Calculated properties

Sn2Ge5Si (Pmm2); hybrid DFT (HSE06); theoretical bandgap energy 0.34 eV
defect chalcopyrite CdAl₂Se₄ (I-4); DFT-LDA; hole conductivity effective mass (directional harmonic mean) 0.369 m₀
PbS (Amm2), +1% biaxial strain in the (001) plane; PET-OMAD-S (machine-learned potential) (remark: doubtful: it relaxed to a cell whose proportions differ from the given one's by over 8%); energy relative to the unstrained structure 0.483 meV per atom; mean in-plane stress σ∥ (positive = tensile) 0.264 GPa
Ag4Zn2SnSiO8 (P1); DFT (r2SCAN); ΔEf -1.33 eV atom⁻¹
Rb2SnPbAsBi (Cm); Hartree-Fock (remark: doubtful: it includes the strain energy of another functional's geometry); ΔE relative to the P3m1 ordered structure (0% unlike pairs) 2.232 meV per atom
C₁₄H₁₂O₈S₄ (P-1), at 1.5 GPa; r²SCAN+D3(BJ); mean atomic volume 10.0 Å3/atom; vs observed: C14H12O8S4 (P-1) at ambient pressure: volume 11.43 Å³/atom (100 K, diffraction)
Ag₂InGa₄ (C2/m); PET-MAD-S 1.6 (machine-learned potential); incompressibility 61 GPa
fcc Xe (Fm-3m); MGGAC; theoretical lowest direct band-gap energy E_dir 8.151 eV; vs observed: band gap 9.3 eV (solid, 55 K)
Cd6InSb (I4/mmm), on the lattice of Au6InSb; HISS; theoretical bandgap energy 0.00 eV
GdPtPO (P4/nmm); hybrid DFT (HSE06); theoretical bandgap energy 0.00 eV
Fe₇Co (R-3m); hybrid DFT (HSE06); DOS within ~0.2 eV of EF 0.391 states/eV per atom; spin polarization P close to the Fermi level -49.59 %; largest local magnetic moment (spin contribution) 3.185 μB
ordered RbTe₀.₅Se₀.₅S₂ (P1); DFT (PBEsol) (remark: doubtful); hole conductivity effective mass (directional harmonic mean) 1.254 m₀
Sr₂Ag₂PtO₂Se₂ (I4/mmm); DFT (PBEsol); mean atomic volume 18.4 Å3/atom
CuAlF6 (P-3); SevenNet-l3i5 (machine-learned potential); ΔEf -2.47 eV atom⁻¹
BeCaO₂ (I-42d); DFT-LDA; mean atomic volume 9.7 Å3/atom
PtNi₇ (P-6m2), +2.4% biaxial strain in the (0001) plane, other dimensions held; hybrid DFT (HSE06); theoretical bandgap energy 0.00 eV
Mn5PtCo6 (Cmmm); mBEEF; net spin moment 2.28 μ_B/atom
VRhCoIr (Pmmm), -0.8% biaxial strain in the (001) plane; DFT (r2SCAN); unit-cell parameter a 3.578 Å; cell parameter along the b axis 3.712 Å; c 3.791 Å; ρ_calc 13.36 g cm⁻³; mean distance to the closest neighbouring atom 2.578 Å; minimum first-shell distance around Co 2.578 Å
Sr₄AgCu₃ (Pmm2), +0.5% uniaxial strain along [100]; vdW-DF; DOS within ~0.2 eV of EF 0.546 states/eV per atom
HfTi₂Cu (P4/mmm); hybrid DFT (HSE06); theoretical bandgap energy 0.00 eV
MgSn₂Sb₂ (Cmc2₁); DFT (r2SCAN); DOS within ~0.2 eV of EF 0.262 states/eV per atom
CrPt₉Au₂ (P4/mmm); DFT (PBEsol); ρ_calc 20.20 g cm⁻³; mean distance to the closest neighbouring atom 2.733 Å; unit-cell parameter a 3.915 Å; c 11.81 Å; mean distance d_avg of the 12 nearest atoms from the Au site 2.800 Å
Mn3FeGe2F12 (C2), on the lattice of Mn3FeSn2F12; PBEsol+DMFT; theoretical bandgap energy 4.50 eV
LuZn2Ga (Cmcm); DFT (PBEsol); ΔEf -0.43 eV atom⁻¹